First-principles data

At the GFN1-xTB (tight binding) level, ordered PbSe0.8Te0.2 (C2/m, No. 12) shows a volume of 26.7 Å³ per atom.

According to rVV10, LaSc2Br3At6 (Cm, No. 8) has a volume of 39.2 Å³ per atom.

At the HSE06 level, BeHg2ZnTe4 (R3m, No. 160) shows a volume of 30.4 Å³ per atom.

At the Tersoff (force field) level, ordered Si0.5Ge0.5 (Amm2, No. 38) shows a volume of 21.3 Å³ per atom.

According to r²SCAN, α-silver gallium oxide (R-3m, No. 166) has a volume of 12.0 Å³ per atom. Measurements on AgGaO2 (Pna21) find a volume of 13.59 Å³/atom (293 K, diffraction).

According to PET-MAD-S 1.6 (machine-learned potential), CaZnOS (calcium zinc oxysulfide) (P63mc, No. 186) has a volume of 17.2 Å³ per atom.

At the LDA level, In5GaAs3PSb2 (P1) shows a volume of 28.1 Å³ per atom.

At the r²SCAN level, ordered Al0.5Ga0.5N (Pmc21, No. 26) shows a volume of 10.9 Å³ per atom.